Simulation summary

Compound	Symmetry	System	expt.	Method	Remark	Result
WRu2	I41/amd	-	-	DFT-r2SCAN	-	DOS within ~0.4 eV of E<sub>F</sub> 0.753 states/eV per atom
In<sub>2</sub>NiPt<sub>3</sub>La<sub>2</sub>	P3m1	-	-	HISS	-	DOS within ~0.2 eV of E<sub>F</sub> 0.393 states/eV per atom
Pd<sub>14</sub>MgSb	P4/mmm	Pt dopant on a Pd site (PtPd) (site 1 of 5), 1 in every 28 substituted	-	BLYP	doubtful: it includes the strain energy of another functional's geometry	substitutional energy -0.05 eV
TiRuP	P-62m	-	band gap = 0 eV (a metal, no gap)	DFT-HSE06	-	calculated energy band gap 0.00 eV
Sn<sub>5</sub>InAg<sub>3</sub>Au<sub>3</sub>Pd<sub>3</sub>	R3	-	-	DFT-r2SCAN	doubtful: the cell and its end members may not have kept one structure	energy of mixing ΔE<sub>mix</sub> (reference states: PdAuAgSn<sub>2</sub> and PdAuAgIn<sub>2</sub>, both in space group P3m1) -7.342 meV atom⁻¹
SrScPd2Al	I-4m2	Sn substituting for Al, 1 in 5	-	DFT-HSE06	-	DOS within ~0.4 eV of E<sub>F</sub> 0.555 states/eV per atom
LaH<sub>2</sub>Cl	-	neutral missing H atom (VH) (6-fold site) in a sheet, 72-atom host supercell	-	DFT-HSE06	-	calculated widest DOS gap near the Fermi level E<sub>F</sub> 1.699 eV; calculated energy of the lowest unoccupied state relative to the highest occupied state 1.295 eV; total magnetic moment per cell 1 Bohr magnetons; highest spin moment of any atom 0.054 Bohr magnetons
InSc<sub>3</sub>S	Pm-3m	neutral H in an interstitial position (H<sub>i</sub>), 40-atom host supercell	-	r²SCAN+D3(BJ)-ATM	-	DOS within ~0.4 eV of E<sub>F</sub> 0.561 states/eV per atom
ordered Sn<sub>0.25</sub>Ge<sub>0.75</sub>(100) slab	P2/m	20.5 Å thick hydrogen-passivated film	-	DFT-r2SCAN	doubtful: a label or description may not fit the structure that was computed	surface formation energy with respect to the bulk and H<sub>2</sub> molecules 0.273 J/m2
Al<sub>2</sub>NiO<sub>4</sub>	I4<sub>1</sub>/amd	Na dopant on a Ni site (NaNi), 1 in every 4 substituted	-	DFT-PBEsol	-	substitutional energy -1.76 eV
Ti<sub>2</sub>Se(100) slab	C2/m	thickness t = 6.9 Å	-	DFT-r2SCAN	-	DOS within ~0.2 eV of E<sub>F</sub> 1.173 states/eV per atom
Rb2CdSnTe4	I-42m	(100) surface, 4.4 Å film	-	HISS	doubtful: it includes the strain energy of another functional's geometry	specific surface energy 0.17 J/m2
Y8CuAs3Te4	R-3m	Se substituting for Te (site 1 of 2), 1 in 8	-	BEEF-vdW	-	substitutional energy -0.65 eV
TbBa<sub>2</sub>SbO<sub>6</sub>(110) slab	Fm-3m	thickness t = 6.0 Å	-	DFT-HSE06	-	EA 2.72 eV
MnSr<sub>2</sub>O<sub>3</sub>F(100) slab	P4/nmm	thickness t = 3.8 Å	-	r²SCAN+rVV10	not the ground state	highest spin moment of any atom 3.288 Bohr magnetons
Co<sub>6</sub>ZrSi<sub>6</sub>(10-11) slab	P6/mmm	thickness t = 11.0 Å	-	DFT-r2SCAN	-	work function 5.01 eV
Ge<sub>2</sub>SbSe<sub>3</sub>	P-1	As dopant on a Ge site (AsGe) (3-fold site), 1 in every 12 substituted	-	vdW-DF	-	DOS within ~0.4 eV of E<sub>F</sub> 0.210 states/eV per atom
Sc11Ti2Cu13O26	P-1	close pair	-	DFT-PBEsol	doubtful: the cells may differ in a second way, such as a distortion that only some of them made, so their differences needn't come from the stated change	pair interaction energy (negative = attractive) -0.144 eV
USbS(100) slab	P4/nmm	thickness t = 4.0 Å	-	DFT-r2SCAN	-	work function 4.27 eV
ordered ZnTe<sub>0.75</sub>Se<sub>0.25</sub>	I4mm	-	-	r²SCAN+rVV10+SOC	-	V/N 26.4 Å^3/atom
IrPt2Al3	I4/mmm	neutral Al vacancy (next to 4 Al, 2 Ir and 6 Pt), 24-atom cell, from the pure elements	-	DFT-r2SCAN	-	formation energy E<sub>f</sub> 1.63 eV
BiPd<sub>4</sub>Pt	-	slab cut parallel to the (010) plane, ~8 Å thick, indexed on the ordered crystal's axes, outermost Pd replaced by Ni	-	DFT-r2SCAN	-	net magnetic moment μ 0.31 μB per atom
VSnO4	Cmmm	-	-	PBEsol+SOC	-	calculated energy band gap 0.00 eV
Al<sub>3</sub>Cu<sub>2</sub>CoZrSc<sub>2</sub>(010) slab	Amm2	thickness t = 22.6 Å	-	DFT (LDA)	-	calculated energy band gap 0.00 eV